DFT results

Q: What does r²SCAN give for Sn₂Sr₅IF (I4/mcm, #140)?
A: The ΔHf is -1.46 eV per atom.

Q: What does r²SCAN give for In₁₅HgO₂₄ (P1̄, #2) (remark: the magnetic order is undecided)?
A: The largest atomic magnetic moment is 0.22 μ_B, the saturation magnetisation μ_0M_s is 0.02 T and the magnetic energy difference ΔE = E_other − EFM (lowest-energy other order) is -0.1 meV per magnetic atom.

Task: estimate the r2SCAN+U, scaled to measurement result for ordered Sr₀.₅Ca₀.₅O (I4̄2d, #122).
Answer: Mn²⁺ emission energy (r2SCAN+U) 2.56 eV

Task: estimate the HSE06 result for ordered Rb₀.₇₅Li₀.₂₅Si (P2₁3, #198).
Answer: calculated smallest direct gap 2.13 eV and calculated energy gap including spin-orbit interaction 2.08 eV

Q: What does optB86b-vdW give for AsTe₂ (P3̄m1, #164)?
A: The calculated electronic band gap is 0.00 eV.

Task: estimate the r²SCAN result for Tl₂Zr₃C₂ (P3̄m1, #164).
Answer: theoretical density 9.10 g/cm³, decomposition energy (negative if stable) 50 meV atom⁻¹, cohesive energy Ec 5.90 eV per atom and total DOS at the Fermi energy 0.36 per eV per atom

Q: What does derived from HSE06, and from the study of self-trapping (r2SCAN, with the carrier's self-interaction removed), with any spin-orbit correction give for SnWO4 (Pnma)?
A: The calculated band gap (including any spin-orbit correction) minus the self-trapped electron level depth is 1.62 eV.

Task: estimate the a hybrid's calculation of manganese's light (HSE06 ΔSCF on r2SCAN+U's structure, scaled to measurement) result for WZnMg₂N₄ (Pmn2₁, #31).
Answer: photon energy of Mn(II) emission 2.03 eV

Q: What does HSE06 give for AgIn7Ga24O48 (P1)?
A: The calculated electronic band gap is 1.89 eV.

Task: estimate the r2SCANh result for HgCa₈Ge₁₅O₄₀ (P1, #1).
Answer: calculated electronic band gap 1.10 eV

Q: What does r²SCAN give for the TaAgO₃ (0001) surface (R3̄, #148)?
A: The surface energy per unit area is 0.41 J/m².

Task: estimate the r²SCAN result for the GaNa₃As₂ (011) surface (Ibam, #72).
Answer: surface energy per unit area 0.43 J/m²

Q: What does r²SCAN give for Zr3Ni4Sn3 (I-4m2) (elements: metals) (remark: another defect is cheaper)?
A: The formation energy of the most stable exchange antisite pair is 3.40 eV.

Q: What does r2SCAN+U give for Nb₂SnTi₃O₁₃ (P2/m, #10)?
A: The volume per atom is 13.1 Å³ per atom.

Task: estimate the r2SCAN+rVV10 result for SnRaO₃ (Pm3̄m, #221).
Answer: magnetic moment 0.00 μB per atom

Task: estimate the r²SCAN result for SnGaMgCu₃O₆ (C2, #5).
Answer: volume per atom 11.8 Å³ per atom

Task: estimate the r²SCAN result for TlPt₃Pd₅SrSi₈ (Pm, #6).
Answer: volume per atom 17.9 Å³ per atom

Task: estimate the HSEsol result for Sn₅Pt₃Pb₄O₂₄ (P2, #3).
Answer: calculated electronic band gap 1.83 eV

Task: estimate the r²SCAN result for Ca₂AsN (I4/mmm, #139).
Answer: magnetic moment 0.00 μB per atom

Q: What does r2SCAN+rVV10 give for the AlHgCuTe₃ (201) surface (C222, #21)?
A: The surface energy per unit area is 0.45 J/m².

Task: estimate the r2SCAN0 result for TmBa₂₆O₂₆N (Fm3̄m, #225).
Answer: theoretical density 6.19 g/cm³ and decomposition energy (negative if stable) 25 meV atom⁻¹

Q: What does r2SCAN+rVV10 give for 1T-TaSe₂?
A: The theoretical density is 8.49 g/cm³, the cohesive energy Ec is 5.49 eV per atom and the total DOS at the Fermi energy is 0.53 per eV per atom.
Experimentally, it has a density of 8.569 g/cm³ (1T).

Q: What does r²SCAN give for MgAg₂SeI₂ (Cmc2₁, #36)?
A: The ΔHf is -0.65 eV per atom.

Task: estimate the HSE06+D3 result for Li2HfBr6 (P-31m).
Answer: ΔHf -1.59 eV per atom